Computed values

LaYGeI2 [R3m], sheet, 1 layer / DFT-HSE06 (remark: doubtful) / E_vac − E_VBM: 5.08 eV
O8SnZr3 [I-42m] / DFT-r2SCAN / heat of formation: -3.22 eV atom⁻¹
ordered MoS1.5Te0.5 [P3m1], neutral sulfur vacancy defect (VS) (site 3 of 3), supercell size: 24 atoms / HSEsol (remark: doubtful) / total spin magnetic moment of the cell: 0.500 μB / maximum atom-resolved spin moment: 0.141 μB
(110)-oriented cubic Heusler GeMn3 surface [Fm-3m], 8.0 Å thick film / DFT-PBEsol / surface energy σ: 2.64 J/m2
ordered MoS0.5Te1.5 [P3m1], neutral sulfur vacancy defect (VS), supercell size: 24 atoms / rVV10 / average displacement of first-nearest-neighbor atoms away from the defect site: 0.025 Å / max. displacement of host atoms: 0.145 Å
SnGe2Si9 [Cm] / DFT-PBE / mh* (harmonic average over directions): 0.195 mₑ
(010)-oriented Hg2SSe2Zn surface [Cm], 8.5 Å thick film / DFT-PBEsol (remark: doubtful: it includes the strain energy of another functional's geometry) / surface energy σ: 0.32 J/m2
ordered In0.5Al0.5N [P3m1] / PET-OMat-S (machine-learned potential) / heat of formation: -0.59 eV atom⁻¹
antimonselite (Sb2Se3), sheet, 2-layer / DFT (LDA) / E_vac − E_VBM: 5.39 eV [observed: Sb2Se3 (orthorhombic, Pbnm setting, Pnma): ionisation energy = 5.13 eV ((100) face, XPS valence band edge and secondary electron cut-off)]
perovskite CaS3Zr [Pnma] / DFT-r2SCAN / calculated bandgap: 1.55 eV
N-melilite (N4O3Si3Y2), (100) surface, 3.8 Å thick film / HSE06@PBE / E_vac − E_VBM: 5.97 eV
InP4Y3 [Pm-3m] / HSEsol / calculated bandgap: 0.00 eV
(010)-oriented GeNiPtSi surface [P2_1/m], 3.6 Å thick film / DFT-PBEsol (remark: doubtful: it includes the strain energy of another functional's geometry) / surface energy σ: 1.25 J/m2
matlockite-type ClOSm / DFT-r2SCAN (remark: doubtful) / average DOS within approximately ±0.4 eV of the Fermi level: 0.845 states/eV per atom / near-EF spin polarization: 100 %
I2O6Zn [P3] / SevenNet-l3i5+D3(BJ) (machine-learned potential) / bulk modulus B0: 39 GPa [observed: I2O6Zn (P21): bulk modulus = 21.6 GPa (powder, high-pressure X-ray diffraction)]
(001)-oriented ordered Hf0.5Zr0.5N surface [I4_1/amd], 9.1 Å thick film / DFT-PBEsol (remark: doubtful: it includes the strain energy of another functional's geometry) / surface energy σ: 1.76 J/m2
(11-20)-oriented BaO6SbTa surface [P312], 10.7 Å thick film / DFT-PBE (remark: doubtful: it includes the strain energy of another functional's geometry) / surface energy σ: 0.86 J/m2
Bi2InSbTe6 [Pm] / MACE-MPA-0+D3(BJ) (machine-learned potential) / heat of formation: -0.22 eV atom⁻¹
kesterite-type Cu2Se4SnZn, antimony replacing tin (SbSn), 1 out of 4 / DFT-PBEsol / energy of substitution: 1.06 eV
HfZr2N3 [P-3m1] / DFT-PBE / unit-cell edge length a: 3.178 Å / c: 16.44 Å
tetragonal gamma-AlLiO2, zinc replacing lithium (ZnLi), Zn doping level: 25% / DFT-PBE / unit-cell edge length a: 5.326 Å / c: 6.446 Å / mean dopant–neighbour distance over the 4 closest atoms: 2.183 Å / change in average atomic volume: 6.112 %
Pb2SSe [R3m], (11-20) surface, 6.3 Å film / HSE06@PBE / calculated minimum direct band gap: 1.317 eV [observed: bulk PbS0.5Se0.5 (alloy, Fm-3m): band gap = 0.33 eV (300 K)]
Br6Cs2Pt, (110) film, slab thickness of about 8 Å, indexed in the ordered cell, Br atoms nearest the surface replaced with Cl / HSE06@PBE / conduction band minimum below the vacuum level: 4.41 eV
(100)-oriented t-HfO2 surface, 5.4 Å thick film / PW91 / calculated bandgap: 2.74 eV [observed: bulk HfO2 (phase not stated): band gap = 5.8 eV (approximate value)]